| Crystal | Symmetry | Case | Theory | Remark | Calculated band gap E$_{g}$ [eV] | expt. |
|---|---|---|---|---|---|---|
| ordered PtGe$_{0.25}$Si$_{0.75}$ | No. 6 | cell parameters taken from Ni$_{4}$GeSi$_{3}$ | PBEsol | - | 0.00 | - |
| beta-germanium(IV) nitride | - | - | PW91 | - | 1.68 | - |
| thortveitite-type magnesium pyroarsenate | - | [100] axis strained by +2%, remaining dimensions unchanged | HSE06@PBE | - | 4.84 | - |
| GeSi$_{5}$TiW$_{2}$ | No. 107 | +3% (001) biaxial strain, out-of-plane dimension fixed | PBEsol | - | 0.00 | - |
| ordered Hf$_{0.5}$Zr$_{0.5}$O$_{2}$ | No. 115 | (001)-plane biaxial strain: +2.4% | r2SCAN | - | 4.34 | - |
| ThPt2Si2 | I4/mmm | -2.4% biaxial strain in the (100) plane | LDA | - | 0.00 | - |
| O$_{12}$Si$_{3}$Sn$_{2}$Ti | No. 3 | - | r2SCAN | - | 4.04 | - |
| wurtzite cadmium sulphide | No. 186 | - | HSE06 | - | 2.14 | band gap = 2.5 eV |
| AsOsP | No. 31 | at p = 2 GPa | HSEsol | - | 1.37 | - |
| MoTe2 | - | sheet | WC | - | 1.27 | - |
| Mo4Se7Te | Pm | +3% biaxial strain in the (001) plane | PBE+D3(BJ) | - | 0.48 | - |
| ReW$_{3}$ | No. 166 | - | LDA | - | 0.00 | ReW3 (A15, Pm-3n): band gap = 0 eV (a metal, no gap) |
| AsFHg$_{2}$ | No. 187 | +1.5% (0001) biaxial strain, out-of-plane dimension fixed | LAK | - | 0.00 | - |
| BaPbSn2F8 | - | sheet, -1.5% biaxial strain in its plane | PBE | - | 4.34 | - |
| Sn3S2Se4 | C2/m | +1% biaxial strain in the (100) plane | r2SCAN+rVV10 | - | 0.80 | - |
| In$_{5}$N$_{6}$Y | No. 10 | - | HSE06 | - | 0.96 | - |
| Sb$_{4}$SrTaZn$_{4}$ | No. 10 | - | r2SCAN | - | 0.00 | - |
| S$_{4}$SnZr | - | 2D slab, uniaxial ΔL/L$_{0}$ = +0.8% along the in-plane direction orthogonal to a shortest lattice vector | HSE06@PBE | - | 1.17 | - |
| Si2N2O | Cmc21 | -1.6% biaxial strain in the (001) plane | r2SCAN | - | 5.88 | - |
| ordered In$_{0.25}$Al$_{0.5}$Ga$_{0.25}$P$_{0.25}$As$_{0.75}$ | No. 6 | (001)-plane biaxial strain: +1.5% | HSE06@PBE | - | 1.71 | - |
| silicon dioxide (SiO$_{2}$) | No. 33 | under uniaxial strain of +1.5% in the [001] direction | HSE06@PBE | - | 7.37 | unstrained SiO2 (α-quartz, P3121): band gap = 8.9 eV |
| Na$_{2}$Se$_{4}$W | No. 227 | - | PBEsol | - | 1.23 | - |
| cubic perovskite BTO | - | under +0.75% shear between [110] and [001] | PBEsol | - | 1.75 | unstrained BaTiO3 (Pm-3m): band gap = 3.41 eV (thermal gap from high-temperature equilibrium conductivity (above 600 C), conductivity minimum vs PO2) |
| Al3NPSb | P3m1 | - | WC | - | 0.00 | - |
| ordered In$_{0.5}$Al$_{0.5}$P$_{0.5}$Sb$_{0.375}$As$_{0.125}$ | No. 160 | (0001)-plane biaxial strain: -1% | HSE06@PBE | - | 0.83 | - |
| wurtzite Si$_{0.5}$Ge$_{0.5}$ | No. 186 | +3% (0001) biaxial strain, out-of-plane dimension fixed | LDA | - | 0.00 | Si0.5Ge0.5 (alloy, amorphous): optical gap = 1.45 eV (film, hydrogenated a-Si,Ge:H, about 50 at.% Ge, glow discharge, Tauc plot) |
| C$_{2}$CoCu | No. 38 | - | r2SCAN | - | 0.00 | - |
| ordered Sn$_{0.5}$Ge$_{0.5}$Se | No. 166 | - | HSEsol | doubtful: the step to a band edge, which was taken from another method's bands, may not hold here | 0.00 | - |
| HfMoN$_{2}$ | No. 164 | at p = 7.5 GPa | PBEsol | - | 0.00 | - |
| Co$_{5}$Ni$_{4}$Pd | No. 156 | - | PBEsol | - | 0.00 | - |
| Ba$_{2}$O$_{6}$SnTi | No. 123 | (001)-plane biaxial strain: +2.4% | B3LYP | - | 4.02 | - |
| ordered HfSn$_{0.5}$Si$_{0.5}$O$_{4}$ | No. 119 | - | TPSS | - | 3.68 | - |